La2NbAg (Pmma, No. 51); r2SCAN; net magnetization 0.00 μB per atom
Mg4BeSi5F30 (R-3); G₀W₀@r²SCAN, before the exciton; one-shot GW bandgap before subtracting the exciton binding energy 13.64 eV
InSn3Sb(11-1) slab (C2/m, No. 12); r²SCAN+rVV10; electron work function 4.42 eV
SiF4 (I-43m); r2SCAN; volume 15.5 Å³/atom [measured: volume = 15.83 Å³/atom (diffraction)]